{"formula": "Y3GaO6", "sg": "Cmc21", "case": "at 5 GPa", "xc": "PET-OMAD-S (machine-learned potential)", "atomic volume [Å3/atom]": 13}
{"formula": "tetragonal MgSc₂Fe", "sg": "P4/mmm, No. 123", "xc": "hybrid DFT (HSE06)", "atomic volume [Å3/atom]": 19}
{"formula": "monoclinic C₃H₆N₈O", "sg": "P2₁/c, No. 14", "case": "pressure: 4 GPa", "measured": "C3H6N8O (P21/c) at ambient pressure: volume = 9.62 Å³/atom (116 K, diffraction)", "xc": "r2SCAN+rVV10", "atomic volume [Å3/atom]": 8}
{"formula": "tetragonal TiRu₅Al₄", "sg": "P4/mmm, No. 123", "xc": "MS-PBEl", "atomic volume [Å3/atom]": 14}
{"formula": "CSe2", "sg": "Pa-3", "xc": "rVV10", "atomic volume [Å3/atom]": 29}
{"formula": "orthorhombic In₃BN₄", "sg": "Imm2, No. 44", "xc": "PET-OMat-S (machine-learned potential)", "atomic volume [Å3/atom]": 14}
{"formula": "TiMo2SiN2", "sg": "P4mm", "xc": "TM", "atomic volume [Å3/atom]": 12}
{"formula": "tetragonal Pd₄NiCuGa₂", "sg": "P4/mmm, No. 123", "xc": "PET-OMat-S (machine-learned potential)", "atomic volume [Å3/atom]": 14}
{"formula": "orthorhombic Fe₂CoNiB₄", "sg": "Amm2, No. 38", "case": "-1% isotropic strain within the (010) plane", "xc": "DFT-PBEsol", "atomic volume [Å3/atom]": 8}
{"formula": "cubic Ru₃Si", "sg": "Fm3̄m, No. 225", "xc": "DFT-PBEsol", "atomic volume [Å3/atom]": 13}
{"formula": "cubic LaN₂", "sg": "Fm3̄m, No. 225", "xc": "DFT-PBEsol", "atomic volume [Å3/atom]": 16}
{"formula": "Mg2TiSiN4", "sg": "Pmn21", "case": "+1% biaxial strain in the (001) plane", "xc": "DFT-PBEsol", "atomic volume [Å3/atom]": 12}